Computed values

## HgSbP (P3m1, no. 156), (11-20) slab, 7.7 Å thin film
N12-SX results
remark: doubtful: this k-mesh is coarse for a metal
conduction band minimum below the vacuum level: 3.76 eV

## Cs2CuBrCl6 (I4/mmm, no. 139), (1 0 0) slab, 11.2 Å thin film
LDA results
conduction band minimum below the vacuum level: 6.31 eV

## In3N2P (Imm2, no. 44), (1 0 0) slab, 5.6 Å thin film
HSE06 results
conduction band minimum below the vacuum level: 4.16 eV

## Sn2PtS4Se2, isolated sheet
PBEsol results
remark: doubtful
conduction band minimum below the vacuum level: 4.88 eV

## Si3Ge2Sn (I-4m2), (100) surface, 4.0 Å film, hydrogen-capped
WC results
conduction band minimum below the vacuum level: 3.19 eV

## CrSeBr (chromium selenide bromide) (Pmmn, no. 59), isolated sheet, 2-layer
r2SCAN+rVV10 results
conduction band minimum below the vacuum level: 5.70 eV

## Al2V2O7 (C2/c), (001) surface, 14.5 Å film
MGGAC results
conduction band minimum below the vacuum level: 5.15 eV

## Fr2Te3 (Cmc21, no. 36), (1 1 0) slab, 13.9 Å thin film
r2SCAN results
conduction band minimum below the vacuum level: 2.99 eV

## CdS (P42/mnm), (101) surface, 10.7 Å film
MS2 results
conduction band minimum below the vacuum level: 4.14 eV
observed: CdS (P63mc): electron affinity 4.8 eV (single crystal, photoemission)

## Y2SSeH2 (P-3m1, no. 164), (11-20) slab, 3.8 Å thin film
r2SCAN results
conduction band minimum below the vacuum level: 4.18 eV

## RbCuO2 (Cmcm, no. 63), (1 0 0) slab, 9.7 Å thin film
r2SCAN results
conduction band minimum below the vacuum level: 2.73 eV

## AlBN2 (P-4m2, no. 115), (1 0 0) slab, 7.0 Å thin film
TASK results
conduction band minimum below the vacuum level: 1.99 eV

## KF (potassium fluoride) (Pm-3m, no. 221), (1 1 0) slab, 6.7 Å thin film
r2SCAN results
conduction band minimum below the vacuum level: 0.34 eV

## InGa3AlP5 (Cm), (010) surface, 5.9 Å film
LDA results
conduction band minimum below the vacuum level: 5.09 eV

## BaMgSnAs2 (Cmc21, no. 36), (1 0 0) slab, 9.1 Å thin film
r2SCAN results
conduction band minimum below the vacuum level: 2.55 eV

## LaNb2O6 (C2/m, no. 12), (0 1 0) slab, 8.1 Å thin film
r2SCAN results
conduction band minimum below the vacuum level: 3.01 eV

## CsClF2 (C2/m), (100) surface, 12.5 Å film
HISS+SOC results
conduction band minimum below the vacuum level: 2.27 eV

## Mo2SSeTe2, sheet
N12 results
remark: doubtful
conduction band minimum below the vacuum level: 3.69 eV

## SnGe4Te5 (Cm, no. 8), (0 1 0) slab, 8.4 Å thin film
r2SCAN+rVV10 results
conduction band minimum below the vacuum level: 4.02 eV

## InGaNSb (Pmn21, no. 31), (1 0 0) slab, 11.5 Å thin film
r2SCAN+SOC results
conduction band minimum below the vacuum level: 4.30 eV

## CsNa2F3 (Immm, no. 71), (0 1 0) slab, 9.1 Å thin film
PBEsol results
conduction band minimum below the vacuum level: 1.00 eV

## RaPo3 (P4/mbm, no. 127), (1 0 0) slab, 8.2 Å thin film
HSE06 results
conduction band minimum below the vacuum level: 4.00 eV

## BaVF6 (R-3, no. 148), (11-20) slab, 3.7 Å thin film
WC results
conduction band minimum below the vacuum level: 5.08 eV

## 2H-silver aluminate, (10-10) slab, 10.0 Å thin film
r2SCAN results
conduction band minimum below the vacuum level: 3.85 eV